First-principles data

Calculations on Be-doped BP (10^18.45 cm⁻³) grown at 1100 °C with an anion share of 1 with VASP (PBEsol with hybrid band edges) (remark: in holes, at the solubility limit) yield a log10 of the doping limit in cm⁻³ of 18.03.
Calculations on the (0001) surface plane of hafnium tin carbide MAX phase (No. 194) with learned potential, on a structure that it relaxed and DFT didn't yield a hydrogen adsorption energy predicted by a machine-learning interatomic potential on a structure optimised by the potential rather than by DFT of -1.48 eV.
With DFT-HSE06, we obtain for TlBi(AsO4)2 (No. 82) a calculated band gap of 2.68 eV.
Calculations on as-grown diamond (C) with 10^20 cm⁻³ B doping (growth temperature 1700 °C) with VASP (PBEsol with hybrid band edges) (remark: an upper limit) yield a common logarithm of the compensating charge per cubic centimetre of 12.
With VASP (PBE), we obtain for a WZ-GaN layer (thickness d = 4 µm, doping N = 4 × 10¹⁵ cm⁻³) a voltage at breakdown of 669 V, an E_crit of 1.83 MV/cm, a base-10 logarithm of the tunnel current density at breakdown of -2.50 A/cm², a field at which the electron ionization coefficient α equals 10⁴ cm⁻¹ of 2.46 MV/cm and an electron drift speed at breakdown of 1.14 10⁷ cm/s.
With r2SCAN+rVV10, we obtain for the (001) surface plane of ZIS (No. 11) a surface energy γ of 0.14 J/m².
Experiment gives BaNi2Si2 (Cmcm) a volume of 19.70 Å³/atom (diffraction). With r2SCAN+rVV10, we obtain for BaNi2Si2 (No. 63) a V/N of 19.4 Å3/atom.
Calculations on a 20-micron zincblende BN film with a doping level of 5 x 10^15 cm^-3 with DFT-PBEsol yield an energy relative to the phase-separated binaries of 0.0 meV per atom.
Calculations on stannous tungstate (No. 198) with derived from our DFT code (HSE06), and from the study of self-trapping (r2SCAN, with the carrier's self-interaction removed) yield a calculated band gap minus the self-trapped hole level depth of 2.18 eV.
With our DFT code (LDA), we obtain for the Pt–AlP–GaP(110) heterostructure with 2 atomic planes of AlP an electron barrier Φ_e of 1.69 eV, a log₁₀(midgap DOS) of 13.67 per eV and cm² and an ideal work of separation of 2.21 J/m².
Calculations on Sr2LaVO6 (No. 36) with DFT-r2SCAN yield a calculated density of 4.67 g/cm³, an energy above the convex hull of competing phases of 3 meV per atom and a cohesive energy per atom of 6.17 eV per atom.
Calculations on SrSF (No. 139) with DFT-r2SCAN yield an E_f of -2.92 eV per atom.
Calculations on Rh2PtCu (R3m) with DFT-r2SCAN yield a V/N of 13.7 Å3/atom.
Calculations on NaCaAcCl6 (No. 143) with DFT-HSE06 yield a calculated band gap of 6.49 eV.
With DFT-r2SCAN, we obtain for zinc disulfide (No. 19) an E_f of -0.45 eV per atom.
Calculations on CaThSc2Si2 (No. 11) with DFT-r2SCAN yield a maximum local moment m_max of 0.40 μB, a saturation magnetization of 0.17 T, a modulus of the electron spin polarization P(E_F) of 42 % and an energy gain of the FM state over the most stable alternative spin configuration of 13 meV per magnetic atom.